Computed values

ZrTi4O10 (P-3m1, No. 164) by r2SCAN+D3(BJ) → formation energy -3.17 eV per atom
PbAs2S4 (R-3m) by rev-vdW-DF2 → lowest zone-center optical phonon frequency (negative if imaginary) 40.62 1/cm
pyrite-type palladium diselenide by SG4 → average volume per atom 19.2 Å³/atom; vs observed: PdSe2 (Pbca): volume = 21.20 Å³/atom (diffraction)
Hf2PdO (Cmcm, No. 63) by SevenNet-l3i5 (machine-learned potential) → VRH shear modulus G 23.99 GPa, VRH Young's modulus 68.54 GPa, Poisson's ratio νH in the Hill approximation 0.429, longitudinal wave velocity of the polycrystalline aggregate 3.874 km s⁻¹, isotropic aggregate VS 1.369 km s⁻¹, elastic Debye temperature θD 185.6 K
InAl2GaP3Sb (Ima2, No. 46) by AK13 → directionally averaged hole effective mass (harmonic mean) 0.309 m_e
Co2Au10InSn3 (Cm, No. 8), ferromagnetic configuration by HSE06 (remark: doubtful: it relaxed to a cell whose proportions differ from the given one's by over 8%) → density of states within about 0.4 eV of the Fermi energy 0.244 states/eV per atom, spin polarization near EF -2.40 %, maximum atom-resolved spin moment 2.006 μB
Sr2PdAg (Fm-3m, No. 225) by r2SCAN → average volume per atom 27.4 Å³/atom
Al3PO7 (R3m, No. 160) by r2SCAN → directionally averaged hole effective mass (harmonic mean) 2.730 m_e, VRH shear modulus G 97.38 GPa, VRH Young's modulus 249.6 GPa, c11 313.6 GPa, c12 120.6 GPa
C4H12F4O2Se2Sn2 (P-1, No. 2) by SCAN+rVV10 (remark: doubtful) → electron effective mass m* 2.01 m_e
Ti2Mo5 (C2/m, No. 12) by PBEsol → formation energy -0.15 eV per atom
LuTaN2 (P63/mmc, No. 194) by optB88-vdW → density of states within about 0.2 eV of the Fermi energy 0.019 states/eV per atom
Mg2SnTe4 (I-42m) by SG4 → average volume per atom 34.7 Å³/atom
VSn4S10 (P-3m1, No. 164) by rev-vdW-DF2 → average volume per atom 21.9 Å³/atom
Ga6AlP6Sb (R3m, No. 160) by PBEsol → formation energy -0.35 eV per atom
CsRb3Gd4Te8 (R-3m, No. 166) by HSE12 → calculated electronic band gap 2.00 eV
Pb2ZnO3 (P-3m1, No. 164) by r2SCAN (remark: doubtful: the gap is so narrow that the bands may be inverted) → directionally averaged hole effective mass (harmonic mean) 0.242 m_e
barium copper sulfur fluoride (BaCuSF) (P4/nmm, No. 129) by LDA → electron effective mass m* 0.48 m_e
CH7Al3O (P-1, No. 2), constrained to the CH7Ga3O lattice by rVV10 → average nearest-neighbor distance 1.525 Å, first-shell ⟨d⟩ at the Al site 1.645 Å
Sr2Ta3O8 (C2/m, No. 12) by LDA (remark: doubtful: a missing or small moment may come from starting with too little spin, or none) → density of states within about 0.4 eV of the Fermi energy 0.350 states/eV per atom
Re3Ir (Pm-3m), on the lattice of Mn3Ir by BEEF-vdW → B0 875 GPa
CsY2TlTe4 (P-6m2, No. 187) by PET-MAD-S 1.6 (machine-learned potential) → VRH shear modulus G 17.22 GPa, VRH Young's modulus 43.26 GPa, c11 51.65 GPa, c12 16.70 GPa, c13 18.90 GPa, c33 54.21 GPa
Cu2ZnSnO4 (P1, No. 1) by r2SCAN → formation energy -1.27 eV per atom
LaRuOsSi2 (I-4m2, No. 119) by PBEsol → average volume per atom 17.4 Å³/atom
LaCu3Al2 (P6/mmm, No. 191), constrained to the LaAg3Al2 lattice by HSE12s → calculated electronic band gap 0.00 eV
InGaAs2 (Cmmm, No. 65) by WC → reflectance (589 nm) 71.76 %, index of refraction n for 589 nm light 3.255, k at 589 nm 5.291, index of refraction n for 193 nm light 0.500, k at 193 nm 2.334
SrCoHgGa2 (P4/mmm) by PBEsol → density of states within about 0.2 eV of the Fermi energy 0.595 states/eV per atom
Zr2NbMn2 (Immm, No. 71) by r2SCAN (remark: without LO-TO splitting) → top zone-centre optical mode 255 1/cm
SrMnSn3 (Pm-3m), on the lattice of SrMnGa3 by r2SCAN → average nearest-neighbor distance 2.561 Å, mean distance d_avg of the 2 nearest atoms from the Sn site 2.365 Å
Fe3Pt4Si (I4/mmm, No. 139), constrained to the Fe3Co4Si lattice by r2SCAN → magnetic moment per atom 1.13 μB per atom
MnRh2Cu6 (C2/m, No. 12) by r2SCAN → average volume per atom 12.3 Å³/atom
FePdSe4 (C2/m, No. 12), parallel spins by rev-vdW-DF2 → magnetic moment per atom 0.20 μB per atom
Li3ScBi2 (P-3m1, No. 164) by SevenNet-0 (machine-learned potential) → formation energy -0.58 eV per atom